First-principles data

compound  symmetry  measured  theory  ΔE_f [eV per atom]
CaHBr  P4/nmm  -  r2SCAN+rVV10  -1.6
hexagonal YZn3P3  P63/mmc  -  r²SCAN  -0.8
rhombohedral Ag7Zr6F31  R-3  -  r²SCAN  -3.2
tetragonal Li2(BF4)F  I41/amd  -  r²SCAN  -3.1
As2Se3  R-3m  As2Se3 (P21/c): formation enthalpy -85.9 kJ/mol, or -0.178 eV per atom (at 298 K, by fluorine combustion calorimetry)  r2SCAN+rVV10  -0.1
berlinite-type BPO4  -  -  r²SCAN  -2.5
La3Ni2O7-2222  Cmcm  -  r²SCAN  -2.8
orthorhombic CaIn2O4  Cmcm  -  r²SCAN  -2.2
Cu3PO4  P-43m  -  r²SCAN  -1.2
monoclinic CaV2O6  C2/m  formation enthalpy -2329.3 kJ/mol (single crystal, 298 K)  r²SCAN  -2.8
La4Al3O10  I4/mmm  -  r²SCAN  -3.5
orthorhombic Y2BiFeO7  Imma  -  r2SCAN+U  -2.5